Calculated properties

- AgK2P (Cmcm, no. 63): r2SCAN G 13 GPa, Young's modulus 33 GPa
- TiZr3 (Pm-3m, no. 221): r2SCAN volume per atom 22 Å³ per atom
- α-WSi2, interstitial Be atom (Be_i): r2SCAN interstitial beryllium binding energy -2.52 eV, relaxation volume of one Be interstitial 9.9 Å³, ΔM_tot of the cell on adding one Be atom 0.00 μB
- Ir2Mn2Ca3O12(1-10) slab (P1, no. 1): r2SCAN surface energy 1.1 J/m2
- rock-salt TiN (Fm-3m), (100) surface: r2SCAN (remark: on (100), O next to Ti, H to N and Ti) energy barrier for H2O dissociation from the molecularly adsorbed state (r²SCAN) 0.39 eV, transition-state energy ETS for dissociative adsorption of H2O (r²SCAN) -0.173 eV
- cubic AlKO2: r2SCAN+rVV10 electron density-of-states effective mass 0.45 mₑ, hole DOS mass 10.92 mₑ, minimum CB to CB+1 separation ΔE_min around the CBM 3.22 eV, minimum directional electron effective mass 0.45 mₑ, m*e along the heaviest axis 0.45 mₑ, energy separation between the CBM and the opposite-spin conduction band edge 0.00 eV
- AlTiHf(11-24) slab (P6_3/mmc, no. 194): r2SCAN electron work function 3.9 eV
- ZrHfN2(10-14) slab (R-3m, no. 166): r2SCAN (remark: on (10−14), O next to Zr, H to N) H2O dissociated-state energy with the fragments next to each other (r2SCAN meta-GGA) -0.78 eV
- CoScC2(001) slab (P4/nmm, no. 129), spin-unpolarized: r2SCAN electron work function 3.5 eV
- olivine-type Al2MgS4: r2SCAN density 2.56 g/cm3, energy relative to the most stable decomposition products -31 meV/atom, cohesive energy Ec 4.35 eV/atom
- Dy2HfO5 (Cmcm): r2SCAN (remark: 4f levels left out) calculated energy band gap 4.6 eV
- cubic In2Ge2O7: r2SCAN+rVV10 net magnetization 0.0 μ_B/atom
- ZnK2Cl2F2 (I4/mmm, no. 139): HSE06 calculated minimum vertical gap between the valence and conduction bands 6.17 eV
- ReTa2B2 (P4/mbm, no. 127): r2SCAN density 15.89 g/cm3, energy relative to the most stable decomposition products -37 meV/atom, cohesive energy Ec 7.94 eV/atom, density of states at the Fermi energy 0.30 per eV per atom
- La5Ge4(001) slab (Pnma, no. 62): r2SCAN surface energy 0.8 J/m2
- V2NbC2 (R-3m, no. 166), interstitial F atom (F_i): r2SCAN interstitial fluorine binding energy 1.58 eV, relaxation volume of one F interstitial 9.7 Å³, ΔM_tot of the cell on adding one F atom 0.00 μB
- Zr2Y2N3 (R-3m, no. 166): r2SCAN E_form -1.6 eV/atom
- Sn2Ti3O10 (P4_2/mnm, no. 136): r2SCAN+rVV10 G 109 GPa, Young's modulus 282 GPa
- Bi2O3(100) slab (Pccn, no. 56): r2SCAN surface energy 0.2 J/m2
- Ni7Fe2Gd3 (R-3m, no. 166): r2SCAN E_form -0.3 eV/atom
- CaTeO4 (Pbcn): r2SCAN volume per atom 14 Å³ per atom; vs observed: CaTeO4 (Pna21): volume = 16.87 Å³/atom (293 K, diffraction)
- AgGaGeSe4 (I-4), (110) surface: r2SCAN+rVV10 surface energy 0.8 J/m2
- PtLaO3 (P2_1/c, no. 14): r2SCAN E_form -2.2 eV/atom
- GeSiO4 (I-4): r2SCAN E_form -2.4 eV/atom
- Hf3P(101) slab (P4_2/n, no. 86): r2SCAN electron work function 3.7 eV
- NbHfO4 (I4_1md, no. 109), interstitial H atom (H_i): r2SCAN interstitial hydrogen binding energy -0.84 eV, relaxation volume of one H interstitial -4.5 Å³, ΔM_tot of the cell on adding one H atom 3 μB
- Al4SiC4 (P63mc): the study of doping limits (r2SCAN, against HSE06's band edges) n-type doping limit below the conduction band minimum 0.81 eV
- Ag3SbS3 (P2_12_12_1, no. 19): r2SCAN K0 30 GPa
- TiNaCsO3 (Cmcm, no. 63): the study of doping limits (r2SCAN, against HSE06's band edges) n-type doping limit below the conduction band minimum 0.20 eV, p-type pinning level E_pin − E_VBM 0.93 eV, minimum of the electron and hole doping limits 0.20 eV
- Er2GeS (I4_1/amd, no. 141): r2SCAN volume per atom 22 Å³ per atom
- Ir6ZrTm5 (Cmmm, no. 65): r2SCAN volume per atom 19 Å³ per atom
- CuEr2KSe4 (Cmcm, no. 63): r2SCAN E_form -1.8 eV/atom